D019 Fe₃Ge (P6₃/mmc) by PBEsol+SOC → D(E) averaged from about 0.2 eV below to about 0.2 eV above EF 0.655 states/eV per atom, largest on-site spin moment 2.192 μB, highest atom-resolved orbital moment mL in absolute value 0.056 μB; vs experiment: ordered moment = 2 μB (hexagonal kagome, Mn3Sn type, for Fe)
AgCuSeO4 (I-4), on the lattice of AgCuSO4 by SCAN → D(E) averaged from about 0.2 eV below to about 0.2 eV above EF 0.222 states/eV per atom
Co₃N (P6₃22), magnetic moments reversed on every other (0001) plane by LAK → D(E) averaged from about 0.2 eV below to about 0.2 eV above EF 0.565 states/eV per atom, largest on-site spin moment 1.630 μB
PdNi₂CoIn₂ (Cmmm), at the lattice parameters of PdNi₂AgIn₂ by MS0 → D(E) averaged from about 0.2 eV below to about 0.2 eV above EF 0.502 states/eV per atom, spin polarisation near the Fermi level -13.56 %, largest on-site spin moment 2.491 μB
BaCoSn₃ (I4mm), +1.2% shear, axes [110] and [001] by DFT-PBEsol → D(E) averaged from about 0.2 eV below to about 0.2 eV above EF 0.489 states/eV per atom, strain energy 0.355 meV/atom, τ 0.387 GPa
LaN₂ (Fm3̄m) by DFT-r2SCAN → D(E) averaged from about 0.2 eV below to about 0.2 eV above EF 1.387 states/eV per atom, average band velocity magnitude at EF 3.103 10⁵ m/s
MoRu₃ (Pmm2), uniaxial ε_[010] = +2%, ε⊥ = 0 by DFT-r2SCAN → D(E) averaged from about 0.2 eV below to about 0.2 eV above EF 0.909 states/eV per atom, average band velocity magnitude at EF 4.642 10⁵ m/s, strain energy 9.958 meV/atom, uniaxial stress σ (positive in tension) 11.37 GPa
BaIr2BAs (I4mm), +5.4% shear strain between [110] and [001] by DFT-r2SCAN → D(E) averaged from about 0.2 eV below to about 0.2 eV above EF 0.274 states/eV per atom, strain energy 7.039 meV/atom, τ 2.136 GPa
CrFe₂Ni₅ (I4/mmm) by SCAN+rVV10 → D(E) averaged from about 0.2 eV below to about 0.2 eV above EF 0.855 states/eV per atom, spin polarisation near the Fermi level -0.55 %, largest on-site spin moment 2.862 μB
PdS (P63/mmc) by AM05 → D(E) averaged from about 0.2 eV below to about 0.2 eV above EF 0.517 states/eV per atom
Ni2NbGe2 (I4/mmm) by rev-vdW-DF2 → D(E) averaged from about 0.2 eV below to about 0.2 eV above EF 0.623 states/eV per atom
Co₃Ni₂ (R3̄m) by DFT (LDA) → D(E) averaged from about 0.2 eV below to about 0.2 eV above EF 1.223 states/eV per atom, spin polarisation near the Fermi level -72.05 %, largest on-site spin moment 1.579 μB
PdCu₄Ag (F4̄3m), at the lattice parameters of PdCu₄In by DFT-PBEsol → D(E) averaged from about 0.2 eV below to about 0.2 eV above EF 0.414 states/eV per atom
Ni2Cu2In5Bi (P3m1), on the lattice of Ni2Ag2In5Bi by DFT-HSE06 → D(E) averaged from about 0.2 eV below to about 0.2 eV above EF 0.378 states/eV per atom
Na₂IrF₆ (P3̄1m), under an applied pressure of 10 GPa by r2SCAN+rVV10 (remark: doubtful: the run may have ended in a false, metastable or unconverged electronic or spin state) → D(E) averaged from about 0.2 eV below to about 0.2 eV above EF 0.641 states/eV per atom, spin polarisation near the Fermi level -99.65 %, largest on-site spin moment 0.572 μB
FePdNi₄ (C2/m) by DFT-PBEsol → D(E) averaged from about 0.2 eV below to about 0.2 eV above EF 0.921 states/eV per atom, spin polarisation near the Fermi level -66.08 %, largest on-site spin moment 2.835 μB